Simulation summary

| Compound | Symmetry | System | Functional | Result | expt. |
|---|---|---|---|---|---|
| Rb3HgI5 | No. 140 | - | HSEsol | calculated minimum direct band gap 3.09 eV; ρ 4.63 g/cm³ | - |
| Co2Ir | No. 8 | Al in dilute solid solution | r2SCAN | Al solution energy E_sol -1.21 eV; Al dissolution enthalpy under solute-saturated conditions 0.86 eV; change in supercell volume due to one Al atom 2.0 Å3 | - |
| AsS2 | No. 5 | (40-7) surface plane | r²SCAN+rVV10 | surface energy per unit area 0.51 J/m² | - |
| Sr3Sc4O9 | R3 | - | HSE06 | calculated band gap Eg 5.07 eV | - |
| post-perovskite MgGeO3 | No. 63 | - | HSE06 | calculated band gap Eg 4.77 eV | MgGeO3 (Pbca): optical gap = 5.68 eV (polycrystal, 295 K, diffuse reflectance) |
| TbNiGe2 | Immm | - | r2SCAN | B0 114 GPa | - |
| OsIr7Be4Ga4 | No. 107 | non-spin-polarized | r2SCAN | mean atomic volume 12.4 Å³/atom | - |
| Zr3Si2 | No. 127 | (221) surface plane | r²SCAN+rVV10 | surface energy per unit area 2.31 J/m² | - |